DFT results

## diopside (CaMgSi2O6), ε_biax = +2% in the (001) plane
DFT-PBEsol results
mean atomic volume: 11.4 A^3/atom
measured: unstrained CaMgSi2O6 (C2/c): volume 10.96 Å³/atom (297 K, diffraction)

## anti-Ruddlesden-Popper Sr4Sb2O in I4/mmm
DFT-PBE results
mean atomic volume: 31.1 A^3/atom